DFT results

PBEsol+D3(BJ) predicts that cubic CuTe4Zn3 [P-43m] (-2% biaxial strain in the (110) plane) has a density of states within about 0.2 eV of the Fermi level of 0.473 states/eV per atom.
PET-OMat-S+D3(BJ) (machine-learned potential) gives cubic germanium(IV) fluoride (GeF4) [I-43m] (remark: without LO-TO splitting) a highest zone-center phonon of 708 cm⁻¹.
r2SCAN gives rhombohedral AsBi3Ga4 [R3m] a formation energy of -0.08 eV per atom.
SG4 predicts that PtPdIn [C2/m] has a volume of 16.3 Å³ per atom.
DD-RSH-CAM gives rhombohedral HgMgS2 [R-3m] a computed band gap of 2.98 eV.
HSE06+BSE predicts that tetragonal CaCdF4 [I41/amd] has a binding energy of the lowest direct exciton of 1.098 eV and a refractive index at 589 nm with excitons of 1.588.
HSE06 predicts that rhombohedral CdSe2Te3Zn4 [R3m] (+2% uniaxial strain along [1-100]) has a computed band gap of 1.06 eV.
HSE06 gives rhombohedral CaLa2O6Ti [R3] (on the lattice of CaLa2HfO6) a computed smallest direct gap of 5.166 eV.
r2SCAN predicts that orthorhombic CuPt2Zn [Pmm2] has a phonon-limited resistivity at 300 K of 5.5 μΩ cm.
HSE06 gives monoclinic CdPb4Se3Te2 [Cm] a formation energy of -0.52 eV per atom.
PBEsol predicts that orthorhombic AlAsIn6Sb6 [Imm2] has a bulk modulus of 45 GPa.
r2SCAN predicts that tetragonal CaInMg [I4/mmm] has a volume of 28.1 Å³ per atom.
r2SCAN gives tetragonal BrLi2N3 [P4/mbm] a volume of 14.7 Å³ per atom.
HSEsol predicts that Al5AsSb4 [R3m] (at 3 GPa) (remark: without LO-TO splitting) has a highest zone-center phonon of 385 cm⁻¹.
RPA@r2SCAN predicts that hexagonal STe [P63/mmc] (remark: doubtful: it includes the strain energy of another functional's geometry) has an energy relative to the P1 structure of 362.1 meV/atom.
SCAN+rVV10 gives monoclinic S4Se2Sn2Zr [Cm] a formation energy of -0.85 eV per atom.
PBEsol gives trigonal Co2Ge2Si [P-3m1] a lowest optical phonon at the zone centre (negative if imaginary) of 147.9 cm⁻¹.
HSE06 gives NaCl-type indium(III) phosphide (-1% biaxial strain in the (110) plane) (remark: without LO-TO splitting) a highest zone-center phonon of 177 cm⁻¹. Experimentally, unstrained InP (zinc blende (B3), F-43m) has a highest zone-centre phonon of 306.9 cm⁻¹ (confocal micro-Raman).
r2SCAN predicts that tetragonal Al2KO4Rb [I-4] has a hole mass (harmonic mean over directions) of 1.962 m_e, a highest zone-centre vibration of the computed cell of 876.6 cm⁻¹ and an energy of mixing from RbAlO2 and KAlO2 in the I-42d structure of 5.668 meV/atom.
r2SCAN predicts that orthorhombic CTi3 [Immm] has a lowest optical phonon at the zone centre (negative if imaginary) of 180.5 cm⁻¹.
PET-MAD-S 1.6 (machine-learned potential) gives hexagonal HfN4VZr2 [P-6m2] a lowest optical phonon at the zone centre (negative if imaginary) of 118.2 cm⁻¹.
PET-OMat-S (machine-learned potential) predicts that cubic AuSbSn [F-43m] has a shear modulus (Hill average) of 8.37 GPa, a Young's modulus (Hill average) of 24.14 GPa, an elastic constant C11 of 88.65 GPa, an elastic constant C12 of 58.16 GPa, an elastic constant C44 of 5.48 GPa and a Poisson's ratio (Hill average) of 0.441.
LDA predicts that Cs2SeI4 [I4/mmm] (+3% biaxial strain in the (001) plane, other dimensions held) has a computed band gap of 1.42 eV.
HSE06 gives orthorhombic AuBa2 [Cmce] (remark: without LO-TO splitting) a highest zone-center phonon of 83 cm⁻¹.